Computed values

According to DFT (PBEsol), CdMg3Te4 in P-4m2 has an E_form of -0.71 eV per atom. According to DFT (PBE), TiNbN2 in P4/mmm (+0.8% uniaxial strain along [001]) has a total energy per atom referenced to zero strain of 1.031 meV/atom and a uniaxial stress (tension positive) of 4.203 GPa. According to DFT (PBEsol), TiWO5 in Pm has a density of 5.728 g cm⁻³, a mean nearest-neighbor separation of 1.874 Å, a cell length a of 3.791 Å, a b of 3.757 Å, a length of lattice vector c of 6.618 Å and a cell angle beta (conventional cell) of 106.6 deg. At the revPBE level, Y3BiO4Se2 in Amm2 (+1% biaxial strain in the (010) plane) (remark: doubtful: the k-points may have missed a band edge, or a crossing of bands) shows a calculated E_gap of 1.76 eV. At the DFT (r2SCAN) level, WN in P63mc (+3% biaxial strain in the (0001) plane) shows a near-Fermi-level density of states (DOS, window half-width ≈ 0.2 eV) of 0.732 states/eV per atom, a Fermi velocity averaged over the Fermi surface of 3.610 10⁵ m/s, a total energy per atom referenced to zero strain of 27.57 meV/atom and a mean in-plane stress (negative in compression) of 11.77 GPa. At the DFT (r2SCAN) level, SrZnVO4 in I4mm shows a near-Fermi-level density of states (DOS, window half-width ≈ 0.2 eV) of 0.489 states/eV per atom, a DOS spin polarization near E_F of 95.85 % and a maximum spin magnetic moment on a single atom of 0.722 μB. According to DFT (PBE), Hf2TaNbC4 in C2/m (+3% biaxial strain in the (001) plane) has a near-Fermi-level density of states (DOS, window half-width ≈ 0.2 eV) of 0.315 states/eV per atom. According to PET-OMat-S (machine-learned potential), Pt2MnSe3 in P-3m1 has an elastic stiffness constant C11 of 96.73 GPa, an elastic stiffness constant C12 of 72.05 GPa, an elastic stiffness constant C13 of 58.80 GPa, an elastic stiffness constant C33 of 75.45 GPa and an elastic stiffness constant C44 of 30.35 GPa. According to MACE-MPA-0 (machine-learned potential), Mo2Ru5Co in Amm2 (-1% biaxial strain in the (010) plane) has a volume per atom of 13.8 Å^3/atom. According to DFT (r2SCAN), Ti2MoPtSi4 in Pm (+3% biaxial strain in the (001) plane, other dimensions held) (remark: doubtful) has a total energy per atom referenced to zero strain of 29.12 meV/atom. At the DFT (PBE) level, AgInSTe in C2 (I212121 order) shows a cell length a of 8.828 Å, a b of 12.22 Å, a length of lattice vector c of 6.153 Å, a density of 5.332 g cm⁻³ and a mean nearest-neighbor separation of 2.630 Å. According to DFT (PBE), Ba2ScTaO6 in Pmm2 has a calculated minimum direct energy gap of 1.413 eV. Experiment gives Ba2ScTaO6 (Fm-3m) a band gap of 4.66 eV (powder, diffuse reflectance). At the DFT (LDA) level, AuAg7InGa in Pm (on the lattice of AuAg7InSn) shows a calculated E_gap of 0.00 eV. At the DFT (PBE) level, NbWCo6 in P-6m2 (spins ferromagnetic) shows an E_form of -0.11 eV per atom. At the PBE+D3(BJ) level, In4S3Te3 in Cm (remark: doubtful: the gap is so narrow that the bands may be crossed or inverted) shows a calculated minimum direct energy gap of 0.178 eV. According to TPSS, WC in P63mc (+2% biaxial strain in the (0001) plane, other dimensions held) has a calculated E_gap of 0.00 eV. Experiment gives unstrained WC (P-6m2) a band gap of 0 eV (a metal, no gap). At the rigid-ion Morse (force field) level, Ba3ZrTi2O9 in Pmm2 (+1.2% biaxial strain in the (001) plane) (remark: doubtful) shows a volume per atom of 13.7 Å^3/atom. According to DFT (PBEsol), LiBiNF in R3m has a calculated minimum direct energy gap of 1.689 eV. At the revTPSS level, an ultrathin sheet of Ti2S3Se shows an ionization potential of 6.27 eV. According to DFT (PBEsol), PbLa2ZrO6 in P21/c has an avg. NN distance at the Pb site (4 neighbors) of 2.403 Å. According to DFT (PBE), InB2N3 in P3m1 (-3.6% uniaxial strain along [0001]) has a harmonic average of the effective mass of holes over crystal directions of 1.130 mₑ. According to PET-MAD-S 1.6 (machine-learned potential), hexagonal-diamond Ge (-1.2% biaxial strain in the (0001) plane) (remark: without LO-TO splitting) has an ω_max(Γ) of 294 cm-1. Experimentally, unstrained Ge (4-layer polytype, P63/mmc) has a highest zone-centre phonon of 299 cm⁻¹ (powder, Raman). At the DFT (LDA) level, CuFeI4 in Cm (-1.5% biaxial strain in the (001) plane) shows a near-Fermi-level density of states (DOS, window half-width ≈ 0.2 eV) of 1.160 states/eV per atom, a DOS spin polarization near E_F of -37.59 % and a maximum spin magnetic moment on a single atom of 3.226 μB. At the DFT (PBEsol) level, NiCo2SiGe in P3m1 shows a calculated E_gap of 0.00 eV.